Computed values

Formula	Symmetry	Case	observed	Method	Remark	Calculated band gap [eV]
In₃GaTeS₃	Pm	ε_biax = -0.5% in the (001) plane	-	PBEsol	-	0.6
Cs₂TeO₂F₄	I4/mmm	under 3 GPa pressure	-	B3PW91	-	5.6
W₃S₂Se₂Te₂	P3m1	-	-	HSE06+D3(BJ)	-	0.3
ZrRuSi	Ima2	-	ZrRuSi (Fe2P type, P-62m): band gap = 0 eV (a metal, no gap)	HSE06	-	0.0
Pb2TeSe6	P-31m	-	-	HSE06+D3(BJ)	-	0.0
Cd6S2Se3Te	Pm	-0.8% uniaxial strain along [001]	-	HSE06@PBE	-	1.1
Ca₂Mg₂SiGe	Pmc2₁	-	-	vdW-DF3-opt2	-	0.0
AgSb₂Se₄	R3̄m	-	-	SCAN+rVV10	-	0.0
Hg2GeTe4	I-42m	-	Hg2GeTe4 (I-4): band gap = 0.4 eV (polycrystal, Goldsmid-Sharp estimate from the measured Seebeck maximum)	GW (G0W0 from r2SCAN)	-	1.2
Ag₂CdSnS₄	Ama2	fixed Ag₂ZnSnS₄ cell	-	GW (G0W0 from HSE06)	-	1.2
Y₂SSe₂	R3m	fixed Bi₂SSe₂ cell	-	DD-RSH-CAM	-	3.2
PbZn₅Se₆	P3m1	-	-	HSE06@PBE	-	1.3
LiVPtZn	F4̄3m	fixed LiNbPtZn cell	-	HSE06	doubtful: a missing or small moment may come from starting with too little spin, or none	0.7
RuPt₄Zn	P4/mmm	-	-	r²SCAN	-	0.0
SiGe₇	P4̄m2	uniaxially strained by -1.5% along [001]	-	HSE06	-	0.7
HgCd₇S₆Se₂	P3m1	-	-	PBEsol+D3(BJ)	-	0.7